Calculations on AlScY2N4 (space group R-3m) with PBE yield a directional harmonic mean hole mass ⟨1/mh*⟩⁻¹ of 0.406 m₀, an arithmetic mean of the Voigt and Reuss shear moduli of 102.8 GPa, a Hill-averaged Young's modulus of 259.0 GPa, an elastic stiffness constant C11 of 324.6 GPa and an elastic stiffness constant C12 of 122.2 GPa. Calculations on the (11-20) surface of CdZnTe2 (space group P3m1) (6.8 Å film) with PBE+D4 yield an E_vac − E_CBM of 3.37 eV. With PBE, we obtain for Nb2YLaO8 (space group P2) a directional harmonic mean hole mass ⟨1/mh*⟩⁻¹ of 1.971 m₀. Calculations on the (010) surface of HfZrSi2 (space group Pmc21) (10.6 Å film) with PBE yield an average distance from each atom to its closest neighbor of 2.574 Å, a z_max − z_min of the slab's atomic positions of 9.517 Å and a min. internuclear distance of 2.423 Å. With PBE, we obtain for a (100)-oriented monoclinic aluminum niobate surface (slab thickness = 17.4 Å) an ionization potential of 7.64 eV. Calculations on a neutral Ge vacancy (next to 1 Ge and 3 Si) in SiGe (space group P3m1) (32-atom cell) with MS2 (remark: doubtful) yield a total magnetic moment per cell of 0.447 μ_B and a maximum local spin moment of 0.028 μ_B. With HSE06, we obtain for a 2D form of arsenic trisulfide (space group P21/c) (1 ML) an E_vac − E_CBM of 3.48 eV. Calculations on the neutral point defect V_Zn in ZnHg3Se2Te2 (space group P1) (vs. pure elements, 32 atoms/cell) with PET-OMat-S (machine-learned potential) yield a defect formation enthalpy ΔHf of 1.76 eV. Calculations on a (11-20)-oriented AlBaSi surface (space group P-6m2) (slab thickness = 10.7 Å) with PET-MAD-S 1.6 (machine-learned potential) yield an E_surf of 0.87 J/m^2. With LDA, we obtain for a (11-20)-oriented WHfN2 surface (space group P-6m2) (slab thickness = 3.7 Å) a computed energy band gap of 0.00 eV. With PBE, we obtain for a 2D form of NbSSe (space group P63mc) (1 ML) a near-Fermi-level density of states (DOS, window half-width ≈ 0.2 eV) of 0.906 states/eV per atom. With PBEsol, we obtain for a (110)-oriented TlAs surface (space group F-43m) (slab thickness = 13.5 Å) an E_vac − E_CBM of 4.55 eV. Calculations on CdHgZn2S4 (space group Pm) with MACE-MPA-0+D3(BJ) (machine-learned potential) yield a mean atomic volume of 22.4 Å3/atom. Calculations on a sheet of SnZnS2 (space group R3m) (1 layer) with rev-vdW-DF2 (remark: doubtful) yield an E_vac − E_CBM of 4.50 eV. Calculations on La2Ni4SiGe3 (space group Amm2) with PBEsol yield a mean nearest-neighbour (NN) distance of silicon for a coordination number of 5 of 2.345 Å. With PBE, we obtain for the neutral point defect V_N (next to 6 W) in MoW2N3 (space group P-6m2) (vs. pure elements, 24 atoms/cell) (remark: doubtful: it includes the strain energy of another functional's geometry) a defect formation enthalpy ΔHf of 0.31 eV. With LDA, we obtain for a (001)-oriented Al2Ni surface (space group Immm) (slab thickness = 16.0 Å) (remark: doubtful: it includes the strain energy of another functional's geometry) an E_surf of 1.98 J/m^2. With PBE, we obtain for the (110) surface of TaNbRu2 (space group P4/mmm) (6.5 Å film) an average distance from each atom to its closest neighbor of 2.665 Å, a z_max − z_min of the slab's atomic positions of 4.482 Å and a min. internuclear distance of 2.615 Å. With PBEsol+D3(BJ), we obtain for a 2D form of 3R-gallium selenide (layer count 2) an ionization potential of 5.40 eV. As measured, GaSe (P-6m2) has an ionisation energy of 5.4 eV (ultraviolet photoemission in ultrahigh vacuum). Calculations on a (100)-oriented Mo2TiHfSi4 surface (space group C2/m) (slab thickness = 6.3 Å) with r²SCAN yield an E_surf of 2.27 J/m^2. With PBE+D3(BJ), we obtain for a sheet of CdTeMoO6 (space group P-421m) (1 layer) an electron effective mass of 1.11 m₀. Calculations on the (001) surface of fcc Ir (space group Fm-3m) (11.6 Å film) with PBE yield a computed energy band gap of 0.00 eV. Experiment gives bulk Ir (fcc, Fm-3m) a band gap of 0 eV (a metal, no gap). With PBEsol, we obtain for a (110) film of ScInN2 (about 9 Å thick ({100} on the underlying cubic axes)) an E_vac − E_CBM of 3.77 eV. With PBEsol, we obtain for Ga5InAs6 (space group P31m) an a-axis lattice constant of 6.997 Å, a lattice constant c of 6.654 Å, a crystallographic density Dx of 5.374 g/cm³, an average distance from each atom to its closest neighbor of 2.463 Å and a min. internuclear distance of 2.432 Å. With HSE06@PBE, we obtain for a (010)-oriented CaLiN surface (space group Pnma) (slab thickness = 5.4 Å) an ionization potential of 4.02 eV. Calculations on A15 Nb3Si with r²SCAN yield a mean atomic volume of 16.8 Å3/atom. As measured, Nb3Si (Pm-3m) has a volume of 18.79 Å³/atom (diffraction). Calculations on the neutral point defect V_N (site 6 of 8) in ordered Ge0.5Si2.5N4 (space group Pm) (vs. pure elements, 28 atoms/cell) with PET-OMat-S (machine-learned potential) yield a defect formation enthalpy ΔHf of 4.99 eV. With r²SCAN+rVV10, we obtain for a (11-20)-oriented VTiHfN3 surface (space group P3m1) (slab thickness = 7.7 Å) (remark: doubtful) an E_vac − EF of 3.43 eV. Calculations on BiTiO3 (space group P4mm) with MACE-MPA-0 (machine-learned potential) yield a mean atomic volume of 13.0 Å3/atom. Calculations on a 2D form of Sb2SSeTe (space group R3m) (layer count 2) with PBE+D3(BJ) yield an average distance from each atom to its closest neighbor of 2.823 Å, a z_max − z_min of the atomic positions of 16.51 Å and an average layer-to-layer distance of 9.475 Å. Calculations on Al3InAsPSb2 (space group Pmm2) with r²SCAN yield a mean atomic volume of 26.7 Å3/atom. With PBEsol, we obtain for a (10-10)-oriented CuAl surface (space group R-3m) (slab thickness = 6.3 Å) an E_surf of 1.14 J/m^2.